Computed values

When neutral V_Na (site 2 of 2) in sodium manganese silicate [Pc, #7] (32-atom cell) is calculated with GGA-PBEsol, the net μ_spin per cell is 19 Bohr magnetons and the largest local spin magnetic moment μ_spin is 3.914 Bohr magnetons.
We ran HSE on Zn₃SSe₂ [Cm, #8] and found that its calculated largest spacing between adjacent energy levels near the Fermi level is 2.529 eV and its calculated occupied-unoccupied gap is 2.529 eV.
When a (112̄0)-oriented surface of platinum zinc aluminum silicide Pt₂Zn₄AlSi [P6̄m2, #187] (6.3 Å film) is calculated with BLYP (remark: doubtful: it includes the strain energy of another functional's geometry), the specific surface energy is 0.76 J m⁻².
When neutral V_Nb in Zr-Nb-Au compound Zr₂NbAu [P4/mmm, #123] (32-atom cell) is calculated with r²SCAN, the average nearest-neighbor outward relaxation at the defect site is -0.097 angstrom and the maximum atomic displacement in the host lattice is 0.097 angstrom.
When the (100) surface of Zn2SnGeAs4 [I-4] (11.5 Å film) is calculated with r²SCAN+D3(BJ), the ionization potential is 5.21 eV.
When a (1 0 1)-oriented surface of V-Mo-Rh compound V₃Mo₂Rh [P4/mmm, #123] (8.6 Å film) is calculated with HSE, the calculated band-gap energy is 0.00 eV.
We ran HSEsol on dihafnium silicide(101̄0) [P6̄2m, #189] (6.3 Å film) and found that its electronic DOS in a window of about ±0.2 eV centered on the Fermi energy is 0.918 states/eV per atom.
When ScGeSe [P4/nmm] is calculated with HSE, the bulk modulus B_0 is 86 GPa.
When Li_Cu (9-fold site) in zirconium copper germanide Zr₃Cu₄Ge₂ [P31m, #157] (1 in 12) is calculated with MS-PBEl (remark: doubtful: the cell isn't fully relaxed), the electronic DOS in a window of about ±0.4 eV centered on the Fermi energy is 0.385 states/eV per atom.
When Zn_Al in Ga₂Al₂N₃P [Cmm2, #35] (1 in 8) is calculated with HSE, the calculated largest spacing between adjacent energy levels near the Fermi level is 0.555 eV and the calculated occupied-unoccupied gap is 0.000 eV.
When ordered K₀.₅Li₀.₅CuCl₂ [I222, #23] is calculated with LDA, the bulk modulus B_0 is 20 GPa.
When the tungsten molybdenum germanide WMo₂Ge₆ [Immm, #71] is calculated with GGA-PBEsol, the E_f is -0.17 eV/atom.
When ordered In₀.₂₅Ga₀.₇₅Se [P2/m, #10] is calculated with HSE06+D3, the V/N is 26.4 Å³/atom.
We ran N12 on Cd2Hg4Zn6Te5Se7 [C2] and found that its calculated band-gap energy is 0.22 eV.
When Mn_Cu in Au-Cu compound Au₃Cu [Pm3̄m, #221] (12.5% Mn) is calculated with r²SCAN+rVV10, the electronic DOS in a window of about ±0.4 eV centered on the Fermi energy is 0.300 states/eV per atom, the spin polarization ratio near the Fermi energy is -4.55 %, the net μ_spin per cell is 4.794 Bohr magnetons and the largest local spin magnetic moment μ_spin is 4.436 Bohr magnetons.
We ran r²SCAN on a (1 0 0)-oriented surface of Ca-Pt-Al compound CaPtAl [P4/nmm, #129] (8.4 Å film) and found that its specific surface energy is 1.08 J m⁻².
When Ca_Ru in TiSi2-type RuAl₂ (1 in 8) is calculated with LDA (remark: doubtful), the net μ_spin per cell is 0.000 Bohr magnetons.
We ran LDA on Fe6NiPtN2 [Fm-3m] and found that its electronic DOS in a window of about ±0.4 eV centered on the Fermi energy is 1.004 states/eV per atom, its spin polarization ratio near the Fermi energy is -55.18 % and its largest local spin magnetic moment μ_spin is 2.412 Bohr magnetons.
When neutral V_Mg in MgY₂GeO₆ [R3̄, #148] (40-atom cell) is calculated with DSH, the calculated largest spacing between adjacent energy levels near the Fermi level is 5.394 eV, the calculated occupied-unoccupied gap is 1.629 eV, the net μ_spin per cell is 2 Bohr magnetons and the largest local spin magnetic moment μ_spin is 0.694 Bohr magnetons.
We ran HSE on the (100) surface of SrRuIrGa2 [I-4m2] (12.7 Å film) and found that its work function Φ is 3.99 eV.
When Li_Au (site 2 of 2) in Mg-Au-Ag compound MgAu₆Ag [P6̄m2, #187] (1 in 18) is calculated with HSE, the ΔE_sub is -0.89 eV.
We ran PET-OMat-S (machine-learned potential) on Mn10B4GaGe [I422] and found that its V/N is 10.4 Å³/atom.
We ran HSE12 on a (1 0 0)-oriented surface of yttrium manganese silicide YMn₂Si₂ [I4/mmm, #139] (3.8 Å film) and found that its calculated band-gap energy is 0.00 eV.
As measured, undoped SnS2 (P-3m1) has a band gap of 2.28 eV (single crystal, XPS and inverse photoemission). When Au_Sn in 2H-tin disulfide [P3̄m1, #164] (1 in 9) is calculated with DD-RSH-CAM (remark: doubtful: the k-mesh, or the interpolation on it, may be too coarse), the calculated largest spacing between adjacent energy levels near the Fermi level is 0.391 eV, the net μ_spin per cell is 0.000 Bohr magnetons and the largest local spin magnetic moment μ_spin is 0.000 Bohr magnetons.